La₃ScS₆ (P3m1)
functional: PET-OMAD-S+D3(BJ) (machine-learned potential)
volume: 23.1 Å³/atom

InAl₃As₂Sb₂ (R3m), pressure: 6 GPa
functional: DFT-r2SCAN
volume: 25.3 Å³/atom

lithium platinate (C2/m), pressure: 10 GPa
functional: DFT-r2SCAN
volume: 8.6 Å³/atom

TiAsSe (C2/m)
functional: DFT-PBEsol
remark: doubtful: it relaxed to a cell whose proportions differ from the given one's by over 8%
volume: 17.4 Å³/atom

SrPdAg₄ (P6̄m2), (101̄0)-plane biaxial strain: -3%
functional: DFT-PBEsol
volume: 19.6 Å³/atom

LaScZn₂ (Fm3̄m)
functional: DFT-r2SCAN
volume: 22.8 Å³/atom

Ti₃Cu₂ (I4/mmm), pressure: 2 GPa
functional: DFT-r2SCAN
volume: 14.5 Å³/atom

HfTi4VN6 (P3m1)
functional: DFT-PBEsol
volume: 9.5 Å³/atom

RbTaSCl₄ (C2)
functional: vdW-DF3-opt2
volume: 26.7 Å³/atom

Cu2PdSn (P4/mmm)
functional: DFT (LDA)
volume: 14.0 Å³/atom

B2 PdCu (Pm-3m), at 12 GPa
functional: PET-OMAD-S (machine-learned potential)
volume: 12.2 Å³/atom
measured: PdCu (Pm-3m) at ambient pressure: volume = 13.34 Å³/atom (diffraction)

fluorite-type cobalt disilicide (Fm3̄m), (111)-plane biaxial strain: -1%
functional: r2SCAN+rVV10
volume: 12.3 Å³/atom
measured: unstrained CoSi2 (Fm-3m): volume = 12.87 Å³/atom (diffraction)

NiAs-type aluminum arsenide (P6₃/mmc), ε_[0001] = +2%, uniaxial
functional: DFT-PBEsol
volume: 18.1 Å³/atom
measured: unstrained AlAs (F-43m): volume = 22.67 Å³/atom (diffraction)

wurtzite beryllia (P6₃mc)
functional: WC
volume: 6.9 Å³/atom
measured: volume = 6.90 Å³/atom (diffraction)

YRuGa (P-6m2)
functional: r2SCAN+SOC
volume: 19.5 Å³/atom

IrRhAl2 (Fm-3m)
functional: DFT (LDA)
volume: 13.1 Å³/atom

AgCu₃ (Cmmm)
functional: TM
volume: 12.8 Å³/atom

ReNbB2 (Amm2)
functional: SOGGA11
volume: 10.8 Å³/atom

SrVZnF₆ (P312)
functional: r2SCAN+D3(BJ)
volume: 14.3 Å³/atom

W6PtGa (Pm-3)
functional: OFR2
volume: 15.4 Å³/atom

CsO4Br (F-43m)
functional: SevenNet-l3i5 (machine-learned potential)
volume: 24.7 Å³/atom
measured: CsO4Br (I41/amd): volume = 20.42 Å³/atom (diffraction)

WCo2 (Cmcm)
functional: DFT-r2SCAN
volume: 11.9 Å³/atom

GaAl2PN2 (P3m1)
functional: DFT (LDA)
volume: 13.5 Å³/atom

TaPt₈ (I4/mmm)
functional: GFN1-xTB (tight binding)
volume: 16.6 Å³/atom

La2InTe (Cmcm)
functional: PET-MAD-S 1.6 (machine-learned potential)
volume: 33.0 Å³/atom

V₂GeN (P6₃/mmc)
functional: PET-OMat-S (machine-learned potential)
volume: 11.8 Å³/atom

La₂PdAgGe₂ (P6̄m2)
functional: r2SCAN+SOC
volume: 23.8 Å³/atom

CaNi2Sn2O7 (I4/mmm)
functional: SevenNet-0 (machine-learned potential)
remark: not the ground state
volume: 12.2 Å³/atom

Ba₂Ag₆SnPb (Amm2)
functional: optPBE-vdW
volume: 27.4 Å³/atom

Ge₅Si₃ (Pm), (001)-plane biaxial strain: +2.4%
functional: GFN1-xTB (tight binding)
volume: 24.2 Å³/atom

Ti₃C (R3̄c)
functional: vdW-DF2
volume: 15.0 Å³/atom

Mg₆HgO₇ (R3̄m)
functional: WC
volume: 10.2 Å³/atom